orthorhombic magnesium germanium nitride in Pna21
functional: HSE
calculated band gap: 3.9 eV
experiment: MgGeN2 (Pna21): band gap = 4.28 eV (film, optical transmittance)

orthorhombic NaTaO3 in Pnma, (001) surface, 8.2 Å film
functional: HSE
ionization energy: 7.3 eV